First-principles data

[r2SCAN] copper iron sulfide (CuFeS₂) (I-42d): volume = 18.0 Å³ per atom [experiment: volume 18.22 Å³/atom (diffraction)]
[PBEsol] tin antimonide (Sn₅Sb₆) (R-3m): formation energy = -0.03 eV atom⁻¹
[HSE06] Ca₁₅LaHf₁₅AsO₄₈ (P1): calculated band-gap energy (incl. SOC) = 4.32 eV
[r2SCAN] manganese silicide (MnSi₂) (C2/m): magnetic moment per atom = 0.00 μ_B/atom
[HSE06] cesium silver vanadium telluride (Cs₂AgVTe₄) (Fddd): calculated lowest direct bandgap = 1.72 eV
[r2SCAN] potassium sodium gold oxide (KNa₂AuO₂) (Pnnm), (110) slab: E_vac − E_VBM = 2.43 eV
[GW (G0W0@r2SCAN)] Na₂HfGeO₅ (Cmc2₁), start: r²SCAN: calculated electronic band gap = 5.97 eV
[r2SCAN+rVV10] In₂TeSe(10-13) slab (P-6m2): E_surf = 0.52 J/m2